First-principles data

Ag3CuBr8 (R-3m), at 4 GPa by revTPSS => volume per atom 23.4 Å3/atom
In3BN2Sb2 (Pm) by rVV10 => volume per atom 22.0 Å3/atom
Zr7Te (Fm-3m, No. 225) by DFT-r2SCAN => bulk modulus B 97 GPa
LiZnBN2 (I-4m2) by TASK => harmonic mean of the directional hole effective masses 0.872 mₑ
Pb3GeSn2 (P3m1) by DFT-HSE06 (remark: doubtful: it includes the strain energy of another functional's geometry) => E_form 0.22 eV per atom
Mg3Be4STe6 (R3m) by DFT-PBEsol => electron effective mass 0.40 mₑ
rock-salt YN (Fm-3m), +1.5% uniaxial strain along [001] by DFT-HSE06 => volume per atom 14.7 Å3/atom [expt.: unstrained YN (Fm-3m): volume = 14.65 Å³/atom (diffraction)]
C5H8S3 (C2/c, No. 15) by optB88-vdW => theoretical min. direct gap 2.289 eV
NbNi2 (P63/mmc) by DFT-r2SCAN => density of states N(E) averaged over approximately EF ± 0.4 eV 1.300 states/eV per atom
MgNi4Ga3 (R-3m, No. 166) by PET-OMat-S (machine-learned potential) => single-crystal elastic constant C44 35.16 GPa, ν (Hill average) 0.350, polycrystalline longitudinal sound velocity 4.994 km s⁻¹, isotropic aggregate VS 2.399 km s⁻¹, Debye temperature from elastic constants 344.4 K
Pt3PdSe8 (R-3m, No. 166), +5.4% shear strain between [11-20] and [0001] by r2SCAN+D3(BJ) => avg. NN distance rNN 2.505 Å, shortest Pt–X distance (X in the first shell) 2.504 Å, longest center-to-vertex distance in the Pt coordination polyhedron 2.508 Å
ε-Co (P4_132, No. 213), -3.6% biaxial strain in the (001) plane by DFT-r2SCAN => magnetic moment 1.76 Bohr magnetons per atom [expt.: unstrained Co (phase not stated): saturation moment per atom = 1.72 μB (saturation moment)]
Ni3GeTe4 (I-42m, No. 121) by DFT-PBEsol => density of states N(E) averaged over approximately EF ± 0.2 eV 0.658 states/eV per atom
C5H8F4N2O (C2/c, No. 15), +0.75% biaxial strain in the (001) plane by HSE06+D3(BJ) (remark: doubtful) => electron effective mass 2.30 mₑ
IrAlO4 (Pmmn) by DFT-PBEsol => density of states N(E) averaged over approximately EF ± 0.4 eV 0.342 states/eV per atom, ΔE vs. I41md order 2.627 meV/atom
Fe3In4 (C2/m, No. 12), at 16 GPa by DFT-r2SCAN => magnetic moment 0.00 Bohr magnetons per atom
ordered PbHf0.5Ti0.5O3 (P4/mmm, No. 123) by WC => E_form -2.42 eV per atom
ordered Hg0.5Zn0.5O (R-3m, No. 166), -2.4% biaxial strain in the (10-10) plane by DFT-HSE06 (remark: doubtful: a label or description may not fit the structure that was computed) => volume per atom 13.1 Å3/atom
CaSbSe3 (R-3) by N12 => harmonic mean of the directional hole effective masses 1.342 mₑ
CrSi (P21/c), -1% uniaxial strain along [100] by MACE-MPA-0 (machine-learned potential) => volume per atom 12.2 Å3/atom [expt.: unstrained CrSi (P213): volume = 12.33 Å³/atom (diffraction)]
ordered Hf0.25Zr0.25Ti0.5NbGe (Amm2, No. 38), at 8 GPa by vdW-DF2 => density of states N(E) averaged over approximately EF ± 0.4 eV 0.531 states/eV per atom
Co5Pd2Ni5 (C2/m, No. 12) by SOGGA => density of states N(E) averaged over approximately EF ± 0.4 eV 1.178 states/eV per atom, spin polarization ratio near the Fermi energy -68.12 %, maximum site-projected spin moment 1.791 Bohr magnetons
Cu2SiSe3 (Cc, No. 9) by DFT-r2SCAN => electron effective mass 0.12 mₑ
RuBC (P2_1/m, No. 11) by DFT-r2SCAN => density of states N(E) averaged over approximately EF ± 0.4 eV 0.398 states/eV per atom